First-principles data

Within DFT-PBEsol, zinc-blende SiGe is found to have a theoretical smallest direct gap of 1.643 eV.
rhombohedral LaBiAl$_2$O$_6$ (space group R32) was studied in optB88-vdW, where its theoretical smallest direct gap equals 2.701 eV.
Hf2Zr2SnS10 (space group P-3m1) (-0.75% biaxial strain in the (0001) plane) was studied in PBE0@PBE, where its theoretical smallest direct gap equals 3.205 eV.
Within DFT-HSE06, cubic rubidium iodide (RbI) (space group Fm-3m) (on the lattice of RbBr) is found to have a theoretical smallest direct gap of 5.104 eV. Experiment gives unstrained RbI (rocksalt, Fm-3m) a band gap of 6.1 eV.
Within DFT-HSE06, ZnSnO2 (space group Imma) is found to have a theoretical smallest direct gap of 2.693 eV.
trigonal CaGeMoO$_6$ (space group P312) (on the lattice of SrGeMoO6) was studied in DFT-r2SCAN, where its theoretical smallest direct gap equals 2.346 eV.
Within rev-vdW-DF2, trigonal WMoSTe$_3$ (space group P3m1) (-1% uniaxial strain along [11-20]) is found to have a theoretical smallest direct gap of 0.828 eV.
Within GW (G0W0@PBE), trigonal ScCu$_2$GaO$_4$ (space group P-3m1) (on the lattice of ScCu2InO4) is found to have a theoretical smallest direct gap of 2.307 eV.
Within PBEsol0, trigonal MgZn$_5$O$_6$ (space group P-3m1) (-1% uniaxial strain along [11-20]) is found to have a theoretical smallest direct gap of 3.457 eV.
LaTaO4 (space group P2/c) was studied in HSE06@PBE, where its theoretical smallest direct gap equals 6.139 eV.
Within HSE06@PBE, W2MoO9 (space group Cmmm) (-1% uniaxial strain along [010]) is found to have a theoretical smallest direct gap of 2.614 eV.
ordered Ba0.5Sr0.5HfO3 (space group P4/mmm) (constrained to the BaSrTi2O6 lattice) was studied in WC, where its theoretical smallest direct gap equals 3.783 eV.
monoclinic Ga$_3$PAs$_2$ (space group Cm) (+2.4% uniaxial strain along [001], other dimensions held) was studied in PBE+D3(BJ), where its theoretical smallest direct gap equals 0.534 eV.
orthorhombic InGaS$_2$ (space group Pmn2$_1$) was studied in GW (G0W0@PBE), where its theoretical smallest direct gap equals 2.525 eV.
trigonal Mg$_2$CdZn$_3$Se$_6$ (space group P3m1) (-0.5% biaxial strain in the (11-20) plane) was studied in PBE0@PBE, where its theoretical smallest direct gap equals 2.801 eV.
Within SCAN, wurtzite magnesium oxide (space group P6$_3$mc) (+1.6% uniaxial strain along [11-20], other dimensions held) is found to have a theoretical smallest direct gap of 4.018 eV. In the lab, unstrained MgO (rock-salt, Fm-3m) shows a band gap of 7.8 eV (approximate).
Within DFT-PBE, monoclinic CdMgSSe (space group Cm) is found to have a theoretical smallest direct gap of 1.664 eV.
Within DFT-PBE, trigonal GeSi$_2$ (space group P3m1) (-2% uniaxial strain along [0001]) is found to have a theoretical smallest direct gap of 0.839 eV.
CdZnSSe (space group R3m) was studied in PBE0, where its theoretical smallest direct gap equals 2.452 eV. When Cd0.5Zn0.5S0.5Se0.5 (wurtzite, P63mc) is measured, the band gap is 2.45 eV (film, 300 K, optical transmission).
wurtzite ZnSe (space group P63mc) (+1.6% uniaxial strain along [0001], other dimensions held) was studied in HSE06@PBE, where its theoretical smallest direct gap equals 2.032 eV. Experiment gives unstrained ZnSe (wurtzite, P63mc) a band gap of 2.8 eV (300 K, direct).
Within revTPSS, tetragonal TaVO$_5$ (space group I4mm) is found to have a theoretical smallest direct gap of 0.239 eV.
rhombohedral gallium borate (GaBO$_3$) (space group R-3c) (on the lattice of AlBO3) was studied in DFT-PBE, where its theoretical smallest direct gap equals 5.222 eV.
hexagonal boron nitride (BN) (space group P6$_3$/mmc) (-1% biaxial strain in the (0001) plane) was studied in DFT (LDA), where its theoretical smallest direct gap equals 3.471 eV. Measurements on BN (hexagonal (layered), P63/mmc) find a smallest direct gap of 6.42 eV (film, 300 K, photocurrent excitation spectroscopy).
rock-salt lithium iodide was studied in PBE0, where its theoretical smallest direct gap equals 6.141 eV. Experiment gives LiI (Fm-3m) a band gap of 6.1 eV (NaCl structure).
Within DFT-PBE, ScGe2SbSe5 (space group P3m1) is found to have a theoretical smallest direct gap of 0.658 eV.
Within DFT-r2SCAN, MgZnSe2 (space group Cm) is found to have a theoretical smallest direct gap of 2.604 eV.
Within DFT-PBE, orthorhombic Sn$_3$SiO$_8$ (space group Cmmm) (remark: doubtful) is found to have a theoretical smallest direct gap of 0.959 eV.
Within HSE06@PBE, monoclinic Ga$_3$AlN$_4$ (space group Pm) (at 5 GPa) is found to have a theoretical smallest direct gap of 3.953 eV. Measurements on Ga3AlN4 (alloy, P63mc) find a band gap of 3.95 eV (film, 106 nm, 300 K, spectroscopic ellipsometry).
trigonal SrNbSbS$_6$ (space group P312) was studied in DFT-r2SCAN (remark: doubtful: the gap is so narrow that the bands may be crossed or inverted), where its theoretical smallest direct gap equals 0.141 eV.
AlB5N6 (space group Amm2) (at 1.5 GPa) was studied in GFN1-xTB (tight binding), where its theoretical smallest direct gap equals 1.670 eV.
stibiocolumbite (SbNbO$_4$) (-1% biaxial strain in the (001) plane) was studied in DFT-PBEsol, where its theoretical smallest direct gap equals 2.635 eV. Measurements on unstrained SbNbO4 (Pna21) find a band gap of 3.12 eV (powder).
trigonal CaMg$_2$PBi (space group P3m1) was studied in DFT-HSE06, where its theoretical smallest direct gap equals 1.244 eV.